{"formula": "ordered WS0.25Te1.75", "sg": "P3m1", "xc": "rev-vdW-DF2", "enthalpy of formation [eV atom⁻¹]": -0.13}
{"formula": "WCo2", "sg": "P-3m1", "xc": "DFT (r2SCAN)", "remark": "doubtful", "total magnetic moment per atom [μB per atom]": 1.01}
{"formula": "elpasolite Cl6Cs2LiY", "sg": "Fm-3m", "case": "-2.4% uniaxial strain along [001]", "xc": "HSE06@PBE", "calculated E_g^dir [eV]": 6.522, "measured": "unstrained Cl6Cs2LiY (Fm-3m): band gap = 7.5 eV (estimate from optical spectroscopy)"}
{"formula": "rutile O2Ti", "case": "+0.75% biaxial strain in the (001) plane", "xc": "MACE-MPA-0+D3(BJ) (machine-learned potential)", "average volume per atom [A^3/atom]": 10.6, "measured": "unstrained O2Ti (P42/mnm): volume = 10.39 Å³/atom (300 K, diffraction)"}
{"formula": "ordered Zr0.25Ti0.75O2", "sg": "Cm", "case": "+3% uniaxial strain along [100]", "xc": "rigid-ion Morse (force field)", "average volume per atom [A^3/atom]": 12.4}
{"formula": "Ta3Si", "sg": "P42/n", "case": "+1.6% uniaxial strain along [001]", "xc": "DFT (r2SCAN)", "mean lateral strain ε_lat [%]": -0.465}
{"formula": "NbMoN2", "sg": "P-6m2", "xc": "rev-vdW-DF2", "remark": "doubtful: it includes the strain energy of another functional's geometry", "enthalpy of formation [eV atom⁻¹]": -0.82}
{"formula": "AlAsBN", "sg": "R3m", "xc": "DFT (LDA)", "average DOS within approximately ±0.2 eV of the Fermi level [states/eV per atom]": 0.146}
{"formula": "gamma-TiAl", "sg": "P4/mmm", "case": "at 6 GPa", "xc": "vdW-DF-cx", "calculated band gap [eV]": 0.00, "measured": "TiAl (phase not stated) at ambient pressure: band gap = 0 eV (metallic, no gap)"}
{"formula": "GaN5Sc2Y2", "sg": "R3m", "case": "on the lattice of Y2Sc2InN5", "xc": "DFT-PBEsol", "harmonic average of the effective mass of holes over crystal directions [m0]": 0.576}
{"formula": "Al2C3Hf5", "sg": "R-3m", "case": "+1.5% biaxial strain in the (0001) plane, other dimensions held", "xc": "PET-OMAD-S (machine-learned potential)", "elastic strain energy [meV/atom]": 7.620, "mean in-plane stress σ_∥ (positive = tensile) [GPa]": 5.107}
{"formula": "Ge4Se3Sn2Te3", "sg": "Cm", "xc": "DFT-PBE", "calculated band gap [eV]": 0.53}
{"formula": "Mn2PbSeTe2", "sg": "Imm2", "case": "on the lattice of PbMg2SeTe2", "xc": "DFT-PBEsol", "total magnetic moment per atom [μB per atom]": 1.67}
{"formula": "B4Fe2MnPt", "sg": "Pm", "xc": "MACE-MPA-0 (machine-learned potential)", "remark": "without LO-TO splitting", "highest-frequency Γ mode without LO–TO splitting [cm^-1]": 617}
{"formula": "PbSrNb2O6", "sg": "P4/mmm", "xc": "r²SCAN+rVV10", "average DOS within approximately ±0.2 eV of the Fermi level [states/eV per atom]": 0.307}
{"formula": "WPdGe", "sg": "P-62m", "xc": "DFT-PBEsol", "calculated band gap [eV]": 0.00}
{"formula": "Al2GaInO6", "sg": "R3", "xc": "DFT-PBEsol", "enthalpy of formation [eV atom⁻¹]": -2.44}
{"formula": "C2TiW", "sg": "R-3m", "xc": "DFT-PBE", "calculated band gap [eV]": 0.00}
{"formula": "VSnSe4", "sg": "P-3m1", "xc": "DFT (LDA)", "average volume per atom [A^3/atom]": 22.1}
{"formula": "GeLiO5Ta", "sg": "C2/c", "xc": "PET-OMat-S (machine-learned potential)", "average volume per atom [A^3/atom]": 12.9, "measured": "volume = 12.59 Å³/atom (diffraction)"}
{"formula": "Cr2F6KTl", "sg": "Fm-3m", "case": "+3% biaxial strain in the (001) plane, other dimensions held", "xc": "DFT (LDA)", "largest atomic spin magnetic moment [Bohr magnetons]": 3.174}
{"formula": "Bi3Ca", "sg": "Pm-3m", "xc": "DFT-PBEsol", "calculated density [g/cm3]": 9.327, "mean nearest-neighbour (NN) spacing [angstrom]": 3.476, "length of lattice vector a [angstrom]": 4.915, "average distance from the Ca site to its 12 nearest neighbors [angstrom]": 3.476}
{"formula": "rock-salt PbTe", "case": "+2.4% biaxial strain in the (111) plane, other dimensions held", "xc": "hybrid DFT (HSE06)", "calculated E_g^dir [eV]": 1.103, "measured": "unstrained PbTe (rocksalt, Fm-3m): smallest direct gap = 0.32 eV (300 K, direct)"}
{"formula": "SnGeTe2", "sg": "R3m", "case": "+1% biaxial strain in the (0001) plane", "xc": "DFT-PBEsol", "elastic strain energy [meV/atom]": 1.341, "mean in-plane stress σ_∥ (positive = tensile) [GPa]": 0.784}
{"formula": "HfO8VZr2", "sg": "Pmm2", "xc": "PET-OMat-S (machine-learned potential)", "remark": "without LO-TO splitting", "highest-frequency Γ mode without LO–TO splitting [cm^-1]": 663}
{"formula": "ScNi5", "sg": "P6/mmm", "case": "-0.8% uniaxial strain along [0001]", "xc": "DFT-PBE", "average DOS within approximately ±0.2 eV of the Fermi level [states/eV per atom]": 0.981, "electron spin polarization in an energy window around E_F [%]": -28.54, "largest atomic spin magnetic moment [Bohr magnetons]": 0.399, "elastic strain energy [meV/atom]": 0.789, "uniaxial tensile stress (negative in compression) [GPa]": -2.291}
{"formula": "Zr5Sn3", "sg": "P63/mcm", "xc": "DFT-PBEsol", "C44 [GPa]": 56.03, "Voigt-Reuss-Hill Poisson ratio ν_VRH": 0.278, "polycrystalline P-wave velocity [km/s]": 5.039, "transverse elastic wave velocity in the polycrystal [km/s]": 2.795, "Debye temperature Θ_D from the average sound velocity [K]": 330.3}
{"formula": "AlIn4P2Sb3", "sg": "R3m", "xc": "PET-MAD-S 1.6 (machine-learned potential)", "lowest optical phonon frequency at Γ (imaginary shown as negative) [cm^-1]": 28.44}
{"formula": "SbSe2", "sg": "C2/c", "xc": "hybrid DFT (HSE06)", "remark": "doubtful: the step to a band edge, which was taken from another method's bands, may not hold here", "calculated band gap [eV]": 0.64}
{"formula": "Co4Fe5Ni", "sg": "Cmmm", "case": "+2.4% biaxial strain in the (001) plane, other dimensions held", "xc": "DFT-PBEsol", "remark": "doubtful", "elastic strain energy [meV/atom]": 16.04}
{"formula": "ordered In0.8Al0.2P", "sg": "Cm", "xc": "DFT-PBEsol", "electron effective mass [m0]": 0.08}
{"formula": "ordered In0.75Al0.25As", "sg": "R3m", "case": "-2.4% biaxial strain in the (0001) plane", "xc": "DFT-PBEsol", "elastic strain energy [meV/atom]": 12.50, "mean in-plane stress σ_∥ (positive = tensile) [GPa]": -3.182}